DFT results

As measured, Rb2Sn2O3 (R-3m) has a volume of 23.07 Å³/atom (diffraction). Within PBE, Rb2Sn2O3 (No. 12) is found to have an atomic volume of 24.6 Å³/atom.
Within r2SCAN, FeNiB2 (No. 26) is found to have a largest site-resolved magnetic moment of 1.96 μB and an absolute DOS spin polarization at EF of 0.0 %.
NaOs2O6 (No. 11) was studied in r2SCAN, where its atomic volume equals 12.2 Å³/atom.
Experiment gives TiO2 (P42/mnm) a volume of 10.38 Å³/atom (diffraction). TiO2 (C2/m) was studied in r2SCAN, where its atomic volume equals 11.8 Å³/atom.
Within HSE06+D3, Mg(SO3F)2·2H2O (No. 2) is found to have an atomic volume of 11.1 Å³/atom.
Within r2SCAN, ScTa2C3 (I4/mmm) is found to have an atomic volume of 11.4 Å³/atom.
As measured, K2HgSnSe4 (tetragonal) has a band gap of 2.01 eV. K2HgSnSe4 (No. 121) was studied in r2SCAN+rVV10, where its calculated VBM–CBM gap equals 1.93 eV.
NaBi (No. 141) was studied in r2SCAN, where its magnetic moment equals 0.00 μB per atom.
Within HSE06, RaPbSe2 (Fm-3m) is found to have a calculated minimum direct band gap of 1.76 eV.
Within HSE06, BaB3O5Cl (No. 113) is found to have a calculated minimum direct band gap of 5.59 eV.
Within PBEsol, MgV4C4 (No. 87) is found to have an atomic volume of 10.1 Å³/atom.
AuGaCl4 (No. 112) was studied in HSE06, where its calculated VBM–CBM gap equals 3.46 eV.
Within r2SCAN, CeNiPd8 (No. 83) is found to have a mass density of 11.13 g/cm³, a formation energy with respect to competing phases of 57 meV/atom, a cohesion energy of 4.48 eV per atom and a D(EF) of 0.54 per eV per atom.
Within r2SCAN+rVV10, Tl2PdBr5Cl (No. 107) is found to have a mass density of 6.15 g/cm³, a formation energy with respect to competing phases of 2 meV/atom and a cohesion energy of 2.67 eV per atom.
As measured, Li3VO4 (Pmn21) has an optical gap of 3.87 eV (single crystal, UV-visible transmission edge). lithium orthovanadate (No. 63) was studied in HSE06, where its calculated VBM–CBM gap equals 5.63 eV.
KLiTl2O4 (No. 121) was studied in r2SCAN, where its atomic volume equals 16.5 Å³/atom.
beta-alane was studied in r2SCAN, where its magnetic moment equals 0.00 μB per atom.
RbCu2Br3 (No. 63) (compare: mixture) was studied in RPBE, where its V0 (RPBE) equals 33.89 Å³/atom and its formation energy computed using the RPBE functional equals -0.779 eV per atom.
Within r2SCAN, Cu2B2SeS3 (No. 17) is found to have a mass density of 4.56 g/cm³ and a cohesion energy of 4.32 eV per atom.
SrLaLuO4 (Pmc21) was studied in r2SCAN+rVV10, where its atomic volume equals 15.3 Å³/atom.
CeLuO3 (Pnma) was studied in r2SCAN, where its calculated minimum direct band gap equals 0.87 eV.
Within r2SCANh, NaMnAs (No. 129) is found to have a calculated VBM–CBM gap of 1.72 eV.
Within r2SCAN, Na2IrP (No. 129) is found to have a bulk modulus B0 of 28 GPa.
Within HSE06, LiBe(CO3)F (No. 159) is found to have an atomic volume of 11.9 Å³/atom.